Q: What does HSE give for NaSnO(AsO4) (space group C2/c)?
A: The computed band gap E_g is 4.2 eV.

Task: estimate the HSE result for Na2ZrGeO5 (space group P21/c).
Answer: computed band gap E_g 5.2 eV

Task: estimate the r²SCAN result for TiV3 (space group Fm-3m).
Answer: computed band gap E_g 0.0 eV

Q: What does HSEsol give for K16Bi7AlCl40 (space group Cm)?
A: The computed band gap E_g is 4.3 eV.

Q: What does r2SCAN+D4 give for GeXe15N16H16O48F32 (space group Cm)?
A: The computed band gap E_g is 3.0 eV.

Task: estimate the GGA-PBEsol result for Ti6Si2B (space group P-62m).
Answer: computed band gap E_g 0.0 eV

Task: estimate the G0W0 with spin-orbit coupling result for SrZn2P2 (space group P-3m1).
Answer: computed band gap E_g 1.7 eV
When it is measured, the band gap is 1.7 eV (powder, diffuse reflectance).

Q: What does r2SCAN+rVV10 give for La6GaSi2 (space group P-62m)?
A: The computed band gap E_g is 0.0 eV.

Q: What does r²SCAN give for Ti4FeZn (space group P4/mmm)?
A: The computed band gap E_g is 0.0 eV.

Task: estimate the HSE result for Pt17GeO36 (space group P-3m1).
Answer: computed band gap E_g 2.9 eV

Q: What does r2SCAN+rVV10 give for hexagonal InGaO3?
A: The computed band gap E_g is 2.2 eV.
When InGaO3 (β-Ga2O3 type, C2/m) is measured, the band gap is 3.3 eV (approximate).

Q: What does G0W0 with spin-orbit coupling give for Pb3ZrTi2O9 (space group Pmm2)?
A: The computed band gap E_g is 3.7 eV.

Q: What does r²SCAN give for CaV3O8 (space group P21/m)?
A: The computed band gap E_g is 0.6 eV.

Q: What does HSE give for Ag18PdN6Se5O18 (space group P1)?
A: The computed band gap E_g is 0.8 eV.

Task: estimate the HSE result for FeAl7Si8O28 (space group P1).
Answer: computed band gap E_g 4.2 eV

Q: What does DD-r2SCANH with spin-orbit coupling give for Ba3Pb2MgO8 (space group Pm)?
A: The computed band gap E_g is 3.3 eV.

Q: What does DD-r2SCANH with spin-orbit coupling give for CdAl4Sb4S (space group R3m)?
A: The computed band gap E_g is 1.3 eV.

Task: estimate the r2SCAN+U result for Ba7Ca2Mn3V2O20 (space group R-3m).
Answer: computed band gap E_g 2.4 eV

Q: What does r²SCAN give for Ta2Mn3Ir (space group P63/mmc)?
A: The computed band gap E_g is 0.0 eV.

Task: estimate the HSE result for RhNb8Mo3O32 (space group P1).
Answer: computed band gap E_g 1.9 eV

Q: What does HSE give for hardystonite (Ca2ZnSi2O7)?
A: The computed band gap E_g is 6.0 eV.

Task: estimate the r²SCAN result for Ca2MgZn (space group Fm-3m).
Answer: computed band gap E_g 0.0 eV

Q: What does HSE give for VSiO3 (space group C2/c)?
A: The computed band gap E_g is 3.4 eV.

Q: What does r²SCAN give for KAg9Zn2 (space group I41/amd)?
A: The computed band gap E_g is 0.0 eV.

Q: What does r2SCAN+rVV10 give for MgAg3Sn (space group Cmcm)?
A: The computed band gap E_g is 0.0 eV.

Task: estimate the HSE result for Rb2Zn5Sb4 (space group Cmcm).
Answer: computed band gap E_g 0.1 eV

Q: What does HSE give for Ba2CdAs2 (space group Ibam)?
A: The computed band gap E_g is 1.2 eV.

Q: What does DD-r2SCANH give for orthorhombic praseodymium orthogallate (remark: 4f levels left out)?
A: The computed band gap E_g is 6.5 eV.

Q: What does r2SCAN+rVV10 give for CsCaBr3 (space group Pnma)?
A: The computed band gap E_g is 5.0 eV.

Q: What does r2SCANh give for Al32Ge16SeS15 (space group P-4)?
A: The computed band gap E_g is 1.9 eV.

Q: What does HSE give for Rb2Pt(CN)4 (space group P21/c)?
A: The computed band gap E_g is 4.7 eV.

Task: estimate the HSE result for MgCd3(CO3)4 (space group R-3).
Answer: computed band gap E_g 5.0 eV